Computed values

Within r²SCAN+rVV10, I8 Si1 Sn1 (space group #198) is found to have an average volume per atom of 43.4 Å^3/atom.
Within DFT (r2SCAN), Ni18 Pd3 Ta7 (space group #59) is found to have an average volume per atom of 12.5 Å^3/atom.
B2 N2 Pb1 Zr4 (space group #187) was studied in DFT-PBEsol, where its average volume per atom equals 13.7 Å^3/atom.
antifluorite dilithium sulfide was studied in DFT (r2SCAN), where its average volume per atom equals 15.4 Å^3/atom. Experiment gives Li2S (Fm-3m) a volume of 15.62 Å³/atom (diffraction).
BaSrCaH4Br2 (space group P4/nmm) was studied in DFT (r2SCAN), where its average volume per atom equals 20.4 Å^3/atom.
Au7 In1 Ni1 (space group #8) was studied in DFT (r2SCAN), where its average volume per atom equals 17.1 Å^3/atom.
Ac3 C1 Sn1 (space group #221) was studied in r²SCAN+rVV10, where its average volume per atom equals 32.0 Å^3/atom.
Within DFT (r2SCAN), Co1 Ru3 (space group #194) is found to have an average volume per atom of 12.8 Å^3/atom.
Cr1 O3 Rh1 (space group #155) was studied in hybrid DFT (HSE06), where its average volume per atom equals 10.0 Å^3/atom.
CaSnN2 (space group I-42d) was studied in r²SCAN+rVV10, where its average volume per atom equals 15.5 Å^3/atom.
Within r²SCAN+rVV10, cubic antiperovskite Sr3GeO is found to have an average volume per atom of 25.3 Å^3/atom. As measured, Sr3GeO (Pnma) has a volume of 25.73 Å³/atom (diffraction).
Within DFT (r2SCAN), Ge3 Mn4 Si1 (space group #146) is found to have an average volume per atom of 13.2 Å^3/atom.
Pr2IrAg (space group P21/m) was studied in DFT (r2SCAN), where its average volume per atom equals 25.4 Å^3/atom.
Within r²SCANh, Ge1 O48 Sn16 Zn15 (space group #146) is found to have an average volume per atom of 11.2 Å^3/atom.
Within r²SCAN+rVV10, Ba2 Cd1 O3 (space group #44) is found to have an average volume per atom of 18.8 Å^3/atom.
Within DFT (r2SCAN), Ir1 Mo1 O48 Sr6 Ti5 V11 (space group #1) is found to have an average volume per atom of 14.3 Å^3/atom.
O18 Te1 Tl6 W2 (space group #150) was studied in r²SCAN+rVV10, where its average volume per atom equals 13.2 Å^3/atom.
Within DFT (r2SCAN), Ca1 O4 Pd3 (space group #223) is found to have an average volume per atom of 12.0 Å^3/atom. In the lab, it shows a volume of 11.86 Å³/atom (diffraction).
Hg1 Mg3 S4 (space group #215) was studied in DFT (r2SCAN), where its average volume per atom equals 23.4 Å^3/atom.
Within r²SCAN+rVV10, BaCaAl4Si4O16 (space group P-3) is found to have an average volume per atom of 13.6 Å^3/atom.
B31 C1 Ti16 (space group #187) was studied in DFT (r2SCAN), where its average volume per atom equals 8.5 Å^3/atom.
Pt3 Sn2 (space group #72) was studied in DFT (r2SCAN), where its average volume per atom equals 19.0 Å^3/atom.
Al8 La1 Th3 (space group #191) was studied in DFT (r2SCAN), where its average volume per atom equals 23.9 Å^3/atom.
Bi15 O24 Y1 (space group #6) was studied in DFT (r2SCAN), where its average volume per atom equals 17.1 Å^3/atom.